DFT results

When Ba4HfZrTi2O12 [Amm2] (-1% biaxial strain in the (100) plane) is calculated with r2SCAN (remark: doubtful), the hole mass (harmonic mean over directions) is 1.331 m_e.
When GeTiY [P4/nmm, no. 129] is calculated with PBE, the formation energy is -0.7 eV per atom.
When Al5Cu2IrNi2 [Cm, no. 8] is calculated with PBE, the density of states within about 0.2 eV of the Fermi level is 0.366 states/eV per atom.
When Sn2SSe3 [P3m1] (+1% biaxial strain in the (0001) plane) is calculated with PBE+D3(BJ), the calculated smallest direct gap is 0.744 eV.
When Ba2ClP [R-3m, no. 166] (uniaxial [11-20] strain of -0.8%) is calculated with revPBE+D3(BJ), the energy relative to the unstrained cell is 0.284 meV/atom and the uniaxial stress, positive in tension is -0.331 GPa.
We ran PET-MAD-S 1.6+D3(BJ) (machine-learned potential) on BiS3Sb [R3m, no. 160] and found that its elastic constant C44 is 21.34 GPa.
When Fe2Si3 [P-4c2, no. 116] (uniaxial [100] strain of +1.5%) is calculated with PBEsol, the energy relative to the unstrained cell is 1.212 meV/atom and the uniaxial stress, positive in tension is 2.242 GPa.
We ran MACE-MPA-0 (machine-learned potential) on ZrMoN2 [P4/mmm] and found that its shear modulus (Hill average) is 91.30 GPa, its Young's modulus (Hill average) is 247.3 GPa, its elastic constant C11 is 395.7 GPa, its elastic constant C12 is 289.7 GPa, its elastic constant C13 is 155.2 GPa and its elastic constant C33 is 553.1 GPa.
When Li3Fe3PtO8 [R-3m] is calculated with LDA+U (remark: not the ground state), the net magnetic moment is 1.0 μB per atom.
We ran PBEsol on BrCsPSc [R3m, no. 160] and found that its calculated smallest direct gap is 1.783 eV.
When ordered Sc0.5Al0.5N [P4/mmm, no. 123] (ε_biax = +2% in the (001) plane) is calculated with PBE (remark: without LO-TO splitting), the highest zone-center phonon frequency is 630 cm⁻¹.
When C3NbTa2 [P-6, no. 174] (keeping the Ta2NbN3 lattice) is calculated with PW91, the density of states within about 0.2 eV of the Fermi level is 0.710 states/eV per atom.
We ran PBEsol on F4NaNiTl [I4mm, no. 107] and found that its net magnetic moment is 0.3 μB per atom.
When ordered In0.5Ga0.5N [P3m1, no. 156] is calculated with PBEsol, the lowest optical phonon at the zone centre (negative if imaginary) is 105.7 cm⁻¹.
We ran r2SCAN on SrSc2B2O7 [R32] and found that its density is 2.591 g/cm³, its mean distance to the nearest neighbour is 1.605 Å, its lattice constant a is 5.136 Å, its lattice constant c is 26.19 Å and its mean distance from the Sc site to its 4 nearest neighbours is 1.986 Å.
In the lab, O5TaV (Pnma) shows a volume of 16.19 Å³/atom (diffraction). We ran PBE on O5TaV [I4mm, no. 107] and found that its volume is 17 Å³ per atom.